Simulation summary

As2Se3 in Pnma by rev-vdW-DF2 => mean atomic volume 24.3 Å³/atom [lab value: As2Se3 (P21/c): volume = 25.93 Å³/atom (diffraction)]
rhombohedral ordered Hg0.4Cd0.6S0.8Te0.2 in R3m by Stillinger-Weber (force field) => mean atomic volume 26.4 Å³/atom
BaC4O4 in I41/amd by MACE-MPA-0 (machine-learned potential) => mean atomic volume 17.5 Å³/atom [lab value: BaC4O4 (I4/mcm): volume = 13.94 Å³/atom (diffraction)]
trigonal ordered PbMgS0.5Se1.5 in P3m1 by DFT-HSE06 => mean atomic volume 31.0 Å³/atom
rhombohedral Hg4 Mg3 Se2 Te5 in R3m, 4 GPa by DFT-PBEsol => mean atomic volume 29.5 Å³/atom
orthorhombic Al1 Ga2 N2 P1 in Imm2, -0.5% (010) biaxial strain by PET-MAD-S 1.6 (machine-learned potential) => mean atomic volume 13.6 Å³/atom
hexagonal H1 La1 S1 in P-6m2, 6 GPa by DFT (LDA) => mean atomic volume 16.3 Å³/atom
AsSO in I4/mmm by DFT (LDA) => mean atomic volume 14.6 Å³/atom
orthorhombic Al3 Bi2 P3 S3 in Pmm2 by PET-OMat-S (machine-learned potential) => mean atomic volume 26.3 Å³/atom
triclinic C8H26Ga2N4 in P-1 by rVV10 => mean atomic volume 8.3 Å³/atom [lab value: volume = 9.65 Å³/atom (213 K, diffraction)]
tetragonal O4 Pb2 Ti1 in I4/mmm, 12 GPa by TM => mean atomic volume 13.1 Å³/atom
cubic niobium carbide, +0.8% (110) biaxial strain by MACE-MPA-0 (machine-learned potential) => mean atomic volume 11.5 Å³/atom [lab value: unstrained NbC (Fm-3m): volume = 11.16 Å³/atom (diffraction)]
Mg2LaTaO6 in R-3 by rMS-RPBEl => mean atomic volume 13.1 Å³/atom
tetragonal P2 Ru2 Y1 in P4/nmm by PET-OMat-S (machine-learned potential) => mean atomic volume 16.0 Å³/atom
triclinic Au2 Hg2 Y2 Zn1 in P-1, P-1-type order, 75% pairs of dissimilar atoms by DFT-r2SCAN => mean atomic volume 21.6 Å³/atom
rhombohedral B4 Mo1 Ti3 in R-3m by PET-OMat-S (machine-learned potential) => mean atomic volume 11.4 Å³/atom